Computed values

AgAuSb [P4/nmm] by TPSS -> DOS within ~0.4 eV of E<sub>F</sub> 0.308 states/eV per atom
Sc<sub>2</sub>H<sub>2</sub>O<sub>2</sub>SeS [Pm, no. 6] by DFT-PBEsol -> E<sub>f</sub> -1.94 eV per atom
Pd<sub>2</sub>InSn [P4/mmm, no. 123] by DFT-PBEsol -> volume 17.6 Å^3/atom
La2Rh3Ge [R-3m] by DFT (r2SCAN) (remark: doubtful: two programs disagree under PBEsol) -> c-axis lattice parameter 12.02 Å
AlBNP [Pmc2<sub>1</sub>, no. 26] by PBEsol0 -> computed band gap 2.25 eV
Cs3FI2 [P-3m1] by SevenNet-0 (machine-learned potential) (remark: doubtful: it relaxed to a cell whose proportions differ from the given one's by over 8%) -> E<sub>f</sub> -1.95 eV per atom
Cu<sub>2</sub>CdSnSTe<sub>3</sub> [Cm, no. 8], at 1 GPa by DFT (r2SCAN) -> d<sub>max</sub> from Cu to its first coordination shell 2.275 Å, volume change -1.782 %
WMoGe<sub>2</sub>Si<sub>2</sub> [Amm2, no. 38] by hybrid DFT (HSE06) -> DOS within ~0.2 eV of E<sub>F</sub> 0.059 states/eV per atom
SrCaGe<sub>2</sub>Se<sub>4</sub> [P2/m, no. 10], -2.4% biaxial strain in the (001) plane by DFT (r2SCAN) -> lowest zone-center optical phonon frequency (negative if imaginary) -25.04 cm-1, mean electronic dielectric constant ε<sub>∞</sub> 9.353, n<sub>avg</sub> (long-wavelength limit, mean over directions) 3.058
Cu<sub>2</sub>InGaTe<sub>4</sub> [I-42m, no. 121], +1.5% biaxial strain in the (001) plane by r²SCAN0 -> computed band gap 1.43 eV; vs measured: Cu2InGaTe4 (alloy, I-42d): band gap 1.27 eV (film, optical absorption)
In<sub>5</sub>Al<sub>2</sub>As<sub>7</sub> [R3m, no. 160] by hybrid DFT (HSE06) (remark: doubtful: it includes the strain energy of another functional's geometry) -> E<sub>f</sub> -0.42 eV per atom
RhNiCu2 [Pmm2] by DFT-PBEsol -> intraband plasma frequency ω<sub>p</sub> (isotropic average) 4.821 eV, orientationally averaged ρλ figure of merit 7.199 10⁻¹⁶ Ω m², Poisson's ratio (Hill) 0.333, speed of sound (longitudinal, polycrystalline) 5.411 km/s, shear sound speed (polycrystalline) 2.711 km/s, Debye characteristic temperature from elastic data 398.0 K
Mg<sub>2</sub>HgZn<sub>2</sub>Se<sub>5</sub> [R3m, no. 160] by PET-OMat-S (machine-learned potential) -> c<sub>44</sub> 15.14 GPa, Poisson's ratio (Hill) 0.333, speed of sound (longitudinal, polycrystalline) 3.824 km/s, shear sound speed (polycrystalline) 1.915 km/s, Debye characteristic temperature from elastic data 214.9 K
MgAl<sub>2</sub>B<sub>6</sub> [P6/mmm, no. 191] by hybrid DFT (HSE06) -> E<sub>f</sub> -0.12 eV per atom
NbTi<sub>5</sub>C<sub>6</sub> [P-3m1, no. 164], -1.5% uniaxial strain along [0001] by hybrid DFT (HSE06) -> volume 10.1 Å^3/atom
Ga<sub>4</sub>NP<sub>2</sub>As [Cm, no. 8], +2.4% biaxial strain in the (001) plane, other dimensions held by GFN1-xTB (tight binding) (remark: without LO-TO splitting) -> highest phonon wavenumber at q = 0 (without LO–TO splitting) 355 cm-1
SrCaCl4 [P4/mmm], 1 + 1 superlattice by DFT (r2SCAN) (remark: doubtful) -> conduction-band effective mass 0.72 m_0
InZnGaAl2 [I4mm] by SCAN -> DOS within ~0.2 eV of E<sub>F</sub> 0.333 states/eV per atom
CdSiN<sub>2</sub> [I-42d, no. 122] by DFT-PBEsol -> lowest zone-center optical phonon frequency (negative if imaginary) 124.5 cm-1, mean electronic dielectric constant ε<sub>∞</sub> 5.837, n<sub>avg</sub> (long-wavelength limit, mean over directions) 2.416, linear birefringence (e-ray index minus o-ray index) -0.071
SrLaAg<sub>2</sub>Ga<sub>2</sub> [P-3m1, no. 164] by DFT (r2SCAN) -> E<sub>f</sub> -0.44 eV per atom
Pd [Fm-3m, no. 225], +0.8% biaxial strain in the (110) plane by DFT (r2SCAN) -> calculated density 11.76 g/cm³, ⟨d<sub>NN</sub>⟩ 2.739 Å, shortest center-to-vertex distance in the Pd coordination polyhedron 2.739 Å, d<sub>max</sub> from Pd to its first coordination shell 2.786 Å, out-of-plane strain normal to (110) -0.907 %; vs measured: unstrained Pd (Fm-3m): density 12.02 g/cm³ (at STP)
Ag<sub>2</sub>Pb<sub>2</sub>BrCl<sub>5</sub> [Cm, no. 8] by DFT-PBEsol -> maximum phonon frequency at Γ (simulation cell) 225.5 cm-1, formation energy referenced to the Pm phases of AgPbBr<sub>3</sub> and AgPbCl<sub>3</sub> -1.047 meV per atom
Sr<sub>2</sub>CaZn<sub>2</sub>P<sub>4</sub> [C2/m, no. 12] by r²SCAN+rVV10 (remark: doubtful: it includes the strain energy of another functional's geometry) -> formation energy referenced to the C2/m phases of Sr<sub>3</sub>Zn<sub>2</sub>P<sub>4</sub> and Ca<sub>3</sub>Zn<sub>2</sub>P<sub>4</sub> -11.40 meV per atom
In<sub>2</sub>MnHgF<sub>6</sub> [Fm-3m, no. 225] by hybrid DFT (HSE06) -> E<sub>f</sub> -1.86 eV per atom
Ba<sub>2</sub>LaTaSe<sub>6</sub> [R-3, no. 148] by hybrid DFT (HSE06) -> c<sub>13</sub> 32.17 GPa, c<sub>33</sub> 63.62 GPa, c<sub>44</sub> 12.20 GPa, Poisson's ratio (Hill) 0.389, speed of sound (longitudinal, polycrystalline) 3.386 km/s, shear sound speed (polycrystalline) 1.443 km/s
Ru<sub>2</sub>CuAl<sub>3</sub> [Amm2, no. 38] by DFT (LDA) -> volume 13.1 Å^3/atom
CuPt-ordered In<sub>0.5</sub>Al<sub>0.5</sub>P, at 1.5 GPa by RS-DDH -> computed band gap 1.95 eV; vs measured: In0.5Al0.5P (alloy, F-43m): smallest direct gap 2.61 eV (film, 6e+17 carriers per cm³, p-type cladding layer in laser structure, photoreflectance)
Na<sub>3</sub>Ca<sub>3</sub>AsSb<sub>2</sub> [P-62m, no. 189] by r²SCAN+D4+SOC -> hole effective mass m<sub>h</sub>* harmonically averaged over directions 0.319 m_0
Mg4AuAl [I422] by PET-OMAD-S (machine-learned potential) -> lowest zone-center optical phonon frequency (negative if imaginary) 93.94 cm-1
Mg<sub>4</sub>Si<sub>3</sub>GeN<sub>8</sub> [P1, no. 1] by optB88-vdW -> computed direct gap E<sub>g</sub>,dir 4.263 eV
Ca<sub>3</sub>PBr<sub>3</sub> [Pm-3m, no. 221] by SCAN+rVV10 -> conduction-band effective mass 0.42 m_0
Ag2Cd2In2TeSe5 [P1] by DFT (r2SCAN) -> volume 29.3 Å^3/atom